PET-OMat-S (machine-learned potential) gives In6AlSb7 in No. 160 an elastic constant C44 of 15.87 GPa, a Poisson's ratio (Hill average) of 0.313, a Vickers hardness (empirical estimate) of 2.679 GPa, a longitudinal speed of sound in a polycrystal of 3.529 km/s, a transverse speed of sound in a polycrystal of 1.842 km/s and an elastic Debye temperature of 186.6 K. PET-OMAD-S (machine-learned potential) predicts that Zr6Ge2Al in No. 189 has an elastic constant C44 of 55.69 GPa, a Poisson's ratio (Hill average) of 0.324, a longitudinal speed of sound in a polycrystal of 4.989 km/s, a transverse speed of sound in a polycrystal of 2.544 km/s and an elastic Debye temperature of 312.3 K. PET-OMAD-S (machine-learned potential) predicts that CaMoSe4 in No. 88 has an elastic constant C44 of 12.08 GPa, a Poisson's ratio (Hill average) of 0.365, a longitudinal speed of sound in a polycrystal of 3.316 km/s, a transverse speed of sound in a polycrystal of 1.529 km/s and an elastic Debye temperature of 172.6 K. PET-OMat-S (machine-learned potential) gives BeCd2Hg2Se5 in No. 119 an elastic constant C44 of 24.38 GPa, a Poisson's ratio (Hill average) of 0.333, a longitudinal speed of sound in a polycrystal of 3.375 km/s, a transverse speed of sound in a polycrystal of 1.687 km/s and an elastic Debye temperature of 186.9 K. SevenNet-l3i5 (machine-learned potential) predicts that InAl5As3P3 in No. 156 has an elastic constant C44 of 26.28 GPa, a Poisson's ratio (Hill average) of 0.297, a Vickers hardness (empirical estimate) of 4.797 GPa, a longitudinal speed of sound in a polycrystal of 5.667 km/s, a transverse speed of sound in a polycrystal of 3.046 km/s and an elastic Debye temperature of 356.4 K. SevenNet-0 (machine-learned potential) predicts that SrCaSi in P42/mmc has an elastic constant C44 of 7.76 GPa, a Poisson's ratio (Hill average) of 0.336, a longitudinal speed of sound in a polycrystal of 4.396 km/s, a transverse speed of sound in a polycrystal of 2.184 km/s and an elastic Debye temperature of 226.4 K. PET-OMat-S (machine-learned potential) predicts that NbRu2RhAl2 in No. 99 has an elastic constant C44 of 90.62 GPa, a Poisson's ratio (Hill average) of 0.313, a longitudinal speed of sound in a polycrystal of 5.995 km/s, a transverse speed of sound in a polycrystal of 3.126 km/s and an elastic Debye temperature of 426.9 K. PET-MAD-S 1.6 (machine-learned potential) predicts that CaPtH2 in R-3m has an elastic constant C44 of 17.52 GPa, a Poisson's ratio (Hill average) of 0.336, a longitudinal speed of sound in a polycrystal of 3.455 km/s, a transverse speed of sound in a polycrystal of 1.716 km/s and an elastic Debye temperature of 237.5 K. DFT-PBEsol gives NaCdSb in No. 194 an elastic constant C44 of 10.08 GPa, a Poisson's ratio (Hill average) of 0.274, a longitudinal speed of sound in a polycrystal of 2.884 km/s, a transverse speed of sound in a polycrystal of 1.609 km/s and an elastic Debye temperature of 176.6 K. Experimentally, NaCdSb (Pnma) has a longitudinal speed of sound of 2.836 km/s (ceramic, measured speed of sound) and a transverse speed of sound of 1.564 km/s (ceramic, measured speed of sound). PET-OMAD-S (machine-learned potential) predicts that Li4HgP2 in No. 166 has an elastic constant C44 of 9.16 GPa and a Poisson's ratio (Hill average) of 0.252. DFT-PBEsol predicts that CrAg3Te4 in No. 215 has an elastic constant C44 of 4.34 GPa, a largest spin moment on one atom of 1.863 μB, a Poisson's ratio (Hill average) of 0.368, a longitudinal speed of sound in a polycrystal of 2.149 km/s, a transverse speed of sound in a polycrystal of 0.981 km/s and an elastic Debye temperature of 104.1 K. DFT-PBEsol gives ordered InAs0.8Sb0.2 in No. 160 an elastic constant C44 of 21.65 GPa, a Poisson's ratio (Hill average) of 0.302, a Vickers hardness (empirical estimate) of 3.603 GPa, a longitudinal speed of sound in a polycrystal of 3.870 km/s, a transverse speed of sound in a polycrystal of 2.062 km/s and an elastic Debye temperature of 222.1 K. PET-OMat-S (machine-learned potential) predicts that Ca2La4Mn2ON in No. 139 has an elastic constant C44 of 36.85 GPa, a Poisson's ratio (Hill average) of 0.267, a longitudinal speed of sound in a polycrystal of 4.276 km/s, a transverse speed of sound in a polycrystal of 2.410 km/s and an elastic Debye temperature of 270.1 K. MACE-MPA-0 (machine-learned potential) gives Sr2HgO3 in No. 166 an elastic constant C44 of 11.71 GPa and a Poisson's ratio (Hill average) of 0.343. PET-OMat-S (machine-learned potential) gives CsLaSe2 in No. 164 an elastic constant C44 of 11.44 GPa, a Poisson's ratio (Hill average) of 0.282, a longitudinal speed of sound in a polycrystal of 3.198 km/s, a transverse speed of sound in a polycrystal of 1.761 km/s and an elastic Debye temperature of 175.0 K. SevenNet-0 (machine-learned potential) gives V3Mo5 in P4/mmm an elastic constant C44 of 2.91 GPa, a Poisson's ratio (Hill average) of 0.470, a longitudinal speed of sound in a polycrystal of 5.394 km/s, a transverse speed of sound in a polycrystal of 1.287 km/s and an elastic Debye temperature of 177.8 K.